## NbS (#187)
SG4 results
atomic volume: 15.0 Å³ per atom
lab value: volume = 15.55 Å³/atom (diffraction)

## Sn₃Pb₄S₆Se (#8), under uniaxial strain of +2% in the [010] direction
r²SCAN results
computed bandgap: 0.36 eV

## Nb₃V₅ (#123), constrained to the V₅Mo₃ lattice
r²SCAN results
average DOS within approximately ±0.2 eV of the Fermi level: 1.452 states/eV per atom

## Li₄CaSb₂ (#166)
SevenNet-0 (machine-learned potential) results
formation energy: -0.76 eV/atom

## Sr₂GeO₂S₂ (#12)
HLE17 results
reciprocal of the direction-averaged inverse hole effective mass: 1.348 m_e

## NiPdPtMn (#10)
MACE-MPA-0 (machine-learned potential) results
minimum optical phonon frequency ω_min at the Γ point (imaginary modes negative): 65.62 cm-1

## Y5Ge3 (P63/mcm)
r²SCAN results
atomic volume: 25.1 Å³ per atom

## B2 NiTi (Pm-3m), at 4 GPa
TPSS results
atomic volume: 12.9 Å³ per atom
lab value: NiTi (P21/m) at ambient pressure: volume = 13.73 Å³/atom (diffraction)

## Mn₂S₃ (#167), at 6 GPa
r²SCAN+SOC results
net magnetization: 0.00 μ_B/atom

## NiVO4 (Imma)
PBEsol+DMFT results
computed bandgap: 0.29 eV

## InTi₇N₂ (#225)
HSE06 results
B_0: 177 GPa

## MoNa₂F₆ (#162), (101̄0)-plane biaxial strain: +1.5%
LDA results
net magnetization: 0.22 μ_B/atom

## Ni₃Co₄Ir (#156)
PBEsol results
atomic volume: 11.1 Å³ per atom

## pyrochlore-type Sc₂Si₂O₇, under +6.75% shear between [001] and [110]
SCAN results
computed min. direct gap: 4.322 eV

## CuScF₆ (#166)
MS-PBEl results
remark: doubtful: it includes the strain energy of another functional's geometry
formation energy: -2.19 eV/atom

## Ge₃S₄Te₂ (#156), (0001)-plane biaxial strain: -0.5%
r²SCAN-L results
average DOS within approximately ±0.2 eV of the Fermi level: 0.475 states/eV per atom

## AgTiF₆ (#225)
r²SCAN results
formation energy: -2.72 eV/atom

## TaLiO₂ (#194)
r²SCAN0 results
atomic volume: 9.3 Å³ per atom

## RhPdAs (P-62m), +1% uniaxial strain along [0001]
r²SCAN results
a: 6.427 Å
cell parameter along the c axis: 3.760 Å
crystal density: 10.53 g/cm^3
average nearest-neighbour interatomic distance: 2.464 Å
minimum first-shell coordination distance d_min of As: 2.398 Å
distance from As to its farthest first-shell neighbor: 2.723 Å

## Zn₂Co₂Ce₃ (#12), at 9 GPa
r²SCAN results
atomic volume: 17.6 Å³ per atom

## HfTiSnS6 (R-3)
HSE06+D3 results
atomic volume: 22.1 Å³ per atom

## Ta₅C₃P₂ (#166), under uniaxial strain of -1.5% in the [0001] direction
PBEsol results
atomic volume: 12.6 Å³ per atom

## Co₃FeSi₂ (#12), at 5 GPa
PBEsol results
a: 6.649 Å
unit cell dimension b: 3.839 Å
cell parameter along the c axis: 4.848 Å
crystal density: 7.752 g/cm^3
average nearest-neighbour interatomic distance: 2.306 Å
minimum first-shell coordination distance d_min of Co: 2.247 Å

## Al₈Ni₂Nb (#71), (100)-plane biaxial strain: +3%
r²SCAN results
remark: doubtful: the average over energy may be far from the value at the Fermi level itself, and can even change the other way
average DOS within approximately ±0.4 eV of the Fermi level: 0.296 states/eV per atom

## In₄YLaCa₂Si₄ (#12)
PBEsol results
average DOS within approximately ±0.4 eV of the Fermi level: 0.385 states/eV per atom
G_VRH: 34.10 GPa
aggregate Young's modulus Y (VRH): 84.99 GPa
ν_H: 0.246
longitudinal sound speed in the polycrystalline material: 4.460 km s⁻¹
polycrystalline shear wave velocity: 2.587 km s⁻¹

## CrLi₂NaO₄ (#121)
SCAN results
net magnetization: 0.12 μ_B/atom

## tetragonal HfSrO₃, +1.5% uniaxial deformation along [110], cell otherwise fixed
SCAN+rVV10 results
CBM effective mass: 0.60 m_e

## SrSbAsO₆ (#163)
r²SCAN results
crystal density: 5.188 g/cm^3
average nearest-neighbour interatomic distance: 1.942 Å
a: 5.093 Å
cell parameter along the c axis: 10.84 Å

## Mg₆S₂SeTe₃ (#156)
r²SCAN results
reciprocal of the direction-averaged inverse hole effective mass: 0.556 m_e

## Cd₅Hg₂S₇ (#119)
PBEsol results
remark: without LO-TO splitting
highest-frequency Γ mode without LO–TO splitting: 286 cm-1

## Ga₂AgPt₄Fe (#123)
PBEsol+SOC results
remark: not the ground state
computed bandgap: 0.00 eV

## CuSrSe₂ (#123)
SevenNet-0 (machine-learned potential) results
atomic volume: 25.5 Å³ per atom